First-principles data

PET-OMat-S (machine-learned potential) gives tetragonal TiCo₈ (space group No. 139) an average volume per atom of 11 Å³ per atom. DFT (PBEsol) predicts that orthorhombic Mn₂Fe₄CoPd₅ (space group No. 25) (remark: not the ground state) has an average volume per atom of 13 Å³ per atom. PET-OMat-S (machine-learned potential) predicts that monoclinic Ni₄Au (space group No. 12) has an average volume per atom of 12 Å³ per atom. r2SCAN meta-GGA gives orthorhombic YbPdZn (space group No. 62) an average volume per atom of 19 Å³ per atom. DFT (PBEsol) gives MgNbOsGa (space group F-43m) an average volume per atom of 15 Å³ per atom. PET-MAD-S 1.6 (machine-learned potential) predicts that rhombohedral ZnSn₂Bi (space group No. 160) has an average volume per atom of 27 Å³ per atom. r2SCAN meta-GGA predicts that monoclinic BaSr₂Mn₂Si₄O₁₄ (space group No. 5) has an average volume per atom of 13 Å³ per atom. As measured, it has a volume of 12.65 Å³/atom (diffraction). MACE-MPA-0 (machine-learned potential) gives pyrite-type CdSe₂ an average volume per atom of 26 Å³ per atom. DFT (PBEsol) gives YBiO3 (space group R-3) an average volume per atom of 15 Å³ per atom. DFT (PBEsol) predicts that tetragonal HfNbSn (space group No. 139) has an average volume per atom of 20 Å³ per atom. DFT (PBEsol) gives monoclinic PdAu₂Zn₆ (space group No. 12) an average volume per atom of 14 Å³ per atom. r2SCAN+SOC predicts that monoclinic La₈Ag₂Al (space group No. 12) has an average volume per atom of 32 Å³ per atom.